crystal & space group & system & functional & remark & result & expt. \\
\hline
ScAg$_{4}$ & No. 87 & P = 8 GPa & PET-OMat-S (machine-learned potential) & - & cell volume per atom 16.9 Å³ per atom & ScAg4 (I4/m) at ambient pressure: volume = 17.58 Å³/atom (diffraction) \\
ZrSi$_{3}$C$_{2}$Ge$_{2}$ & No. 160 & P = 8 GPa & GFN1-xTB (tight binding) & - & DOS within ~0.2 eV of E$_{F}$ 0.540 states/eV per atom & - \\
Ta$_{2}$Cr$_{3}$CN$_{4}$ & No. 38 & - & PET-OMat-S (machine-learned potential) & - & cell volume per atom 9.3 Å³ per atom & - \\
Ru4SbP & P4mm & - & PET-OMat-S (machine-learned potential) & - & cell volume per atom 15.5 Å³ per atom & - \\
K$_{2}$TeCl$_{3}$Br$_{3}$ & No. 160 & - & DFT (LDA) & doubtful: it includes the strain energy of another functional's geometry & formation energy -1.35 eV per atom & - \\
KLaSn$_{2}$O$_{6}$ & No. 123 & - & DFT-PBE & - & arithmetic mean of the Voigt and Reuss shear moduli 83.62 GPa; aggregate Young's modulus Y (VRH) 210.4 GPa; Poisson's ratio (Hill) 0.258; longitudinal wave speed c$_{L}$ in a polycrystal 6.475 km s⁻¹; transverse sound velocity v$_{t}$ of the polycrystalline aggregate 3.696 km s⁻¹ & - \\
rock-salt vanadium carbide & No. 225 & cell parameters taken from VN & DFT-PBE & - & mean nearest-neighbour distance 2.060 Å; mean distance between the carbon site and the 6 closest atoms 2.060 Å & - \\
In$_{2}$ScBN$_{4}$ & No. 8 & cell parameters taken from Ga$_{2}$ScBN$_{4}$ & HSEsol & - & calculated direct gap E$_{g}$,dir 2.042 eV & - \\
Ge$_{2}$MoCrTe$_{6}$ & - & 2D form, uniaxial strain of +2% in the sheet plane, transverse to the shortest primitive vector, no Poisson relaxation & DFT-PBE & - & maximum site-projected spin moment 2.940 μB; strain energy 2.483 meV per atom; uniaxial stress (tension positive) 1.030 N/m & - \\
LiBVO$_{4}$ & No. 62 & - & PBE+U & - & formation energy -2.61 eV per atom & - \\
hcp cobalt & - & P = 10 GPa & DFT (r2SCAN) & - & net magnetization 1.70 Bohr magnetons per atom & Co (P63/mmc) at ambient pressure: saturation moment per atom = 1.72 μB (bulk) \\
K$_{5}$LiS$_{3}$ & No. 189 & - & DFT-PBE & - & electron effective mass 0.35 m₀ & - \\
MoReS4 & - & sheet, +1.5% biaxial strain in its plane & MACE-MPA-0 (machine-learned potential) & - & strain energy 8.368 meV per atom; average in-plane stress (tensile positive) 2.867 N/m & - \\
YTaO4 & Cmmm & - & DFT-PBE & - & cell volume per atom 13.5 Å³ per atom & YTaO4 (P2/c): volume = 12.25 Å³/atom (diffraction) \\
gallium nitride & - & - & GFN1-xTB (tight binding) & - & lowest ω$_{opt}$(Γ) (< 0 if imaginary) 97.18 1/cm & - \\
lead selenate & No. 15 & - & DFT-PBEsol & - & direction-averaged hole mass m$_{h}$ (harmonic mean) 0.621 m₀ & - \\
TaW3Mo2 & Cm & -3% uniaxial strain along [010] & DFT (r2SCAN) & - & DOS within ~0.2 eV of E$_{F}$ 0.379 states/eV per atom; strain energy 16.06 meV per atom; tension-positive uniaxial stress -10.28 GPa & - \\
CoNi3SiPb3 & Pm & - & DFT-PBEsol & - & formation energy 0.03 eV per atom & - \\
VNbSe$_{4}$ & No. 187 & cell parameters taken from VNbS$_{4}$ & PBE+D3(BJ) & - & DOS within ~0.2 eV of E$_{F}$ 0.679 states/eV per atom; electron spin polarization in an energy window around E$_{F}$ -18.38 %; maximum site-projected spin moment 0.724 μB & - \\
Sr$_{2}$TiMnO$_{6}$ & No. 123 & +1.6% (001) biaxial strain & DFT-PBEsol & not the ground state & strain perpendicular to the (001) plane -0.928 % & - \\
Rb2WCl6 & Fm-3m & on the lattice of Rb2WBr6 & PET-OMat-S (machine-learned potential) & - & arithmetic mean of the Voigt and Reuss shear moduli 1.85 GPa; aggregate Young's modulus Y (VRH) 4.84 GPa; C11 7.12 GPa; C12 2.74 GPa; C44 1.65 GPa; Poisson's ratio (Hill) 0.308 & - \\
HfSiC2 & P3m1 & - & SevenNet-0 (machine-learned potential) & - & lowest ω$_{opt}$(Γ) (< 0 if imaginary) 49.52 1/cm & - \\
silica & No. 180 & -1% (0001) biaxial strain & DFT-PBE & - & strain perpendicular to the (0001) plane 1.175 % & - \\
WSeS & Cm & -2% biaxial strain in the (001) plane & HSE06@PBE & - & calculated direct gap E$_{g}$,dir 2.286 eV & WSeS (alloy, P63/mmc): optical gap = 1.77 eV (1 layer, micro-photoluminescence peak) \\
PbSi$_{2}$ & No. 119 & cell parameters taken from SnSi$_{2}$ & DFT-PBE & - & lowest ω$_{opt}$(Γ) (< 0 if imaginary) 35.96 1/cm & - \\
Rb$_{2}$MgCoF$_{6}$ & No. 123 & - & PBE+U & - & unit-cell parameter a 4.118 Å; c 8.419 Å & - \\
calcium titanate & No. 38 & - & GW (G0W0 from PBE) & - & calculated bandgap energy 4.12 eV & CaTiO3 (Pnma): band gap = 3.4 eV \\
boron nitride & No. 42 & - & LDA (VWN) & - & direction-averaged hole mass m$_{h}$ (harmonic mean) 0.901 m₀ & - \\
YIn3 & Pm-3m & on the lattice of YTl3 & DFT (r2SCAN) & doubtful & average v$_{F}$ 7.159 10⁵ m/s & - \\
ordered VSe$_{0.5}$Te$_{0.5}$ & No. 12 & - & DFT-PBEsol & - & net magnetization 0.82 Bohr magnetons per atom & - \\
GaBP$_{2}$ & No. 156 & +1.6% (0001) biaxial strain, out-of-plane dimension fixed & PBE+D3(BJ) & - & lowest ω$_{opt}$(Γ) (< 0 if imaginary) 114.2 1/cm & - \\
zirconium germanate & No. 31 & +3% (100) biaxial strain & DFT (r2SCAN) & - & cell volume per atom 11.6 Å³ per atom & unstrained ZrGeO4 (I41/a): volume = 10.41 Å³/atom (diffraction) \\